{"compound": "SrTa₂F₁₁", "space_group": "Ibam", "method": "r²SCAN", "calculated band gap [eV]": 0.00}
{"compound": "alpha-Cs₃Sb₂Cl₉", "space_group": "P-3m1", "experiment": "optical gap = 2.86 eV (295 K, UV-vis absorption)", "method": "HSE", "calculated band gap [eV]": 2.90}
{"compound": "C₅H₆AgClN₂O₄", "space_group": "P-1", "method": "HSE", "calculated band gap [eV]": 4.07}
{"compound": "BiCoF6", "space_group": "P-1", "method": "HSE", "calculated band gap [eV]": 2.95}
{"compound": "KSbBr4", "space_group": "C2/c", "method": "HSE", "calculated band gap [eV]": 3.61}
{"compound": "Na₄Pd₃RhO₈", "space_group": "C2/m", "method": "HSE", "calculated band gap [eV]": 1.42}
{"compound": "NbS₂I₂", "space_group": "P-1", "method": "HSE", "calculated band gap [eV]": 2.19}
{"compound": "KTl₂UBr₆", "space_group": "R3", "method": "HSE", "calculated band gap [eV]": 3.04}
{"compound": "SnO₂", "space_group": "I4/m", "experiment": "SnO2 (P42/mnm): band gap = 3.6 eV (n-type)", "method": "r²SCAN", "calculated band gap [eV]": 2.62}
{"compound": "CaEu(OH)₂I₂", "space_group": "Cm", "method": "r²SCAN", "calculated band gap [eV]": 1.03}
{"compound": "FeAsO", "space_group": "P2₁/c", "method": "r²SCAN", "calculated band gap [eV]": 0.00}
{"compound": "Hf3CuN", "space_group": "Cmcm", "method": "r²SCAN", "calculated band gap [eV]": 0.00}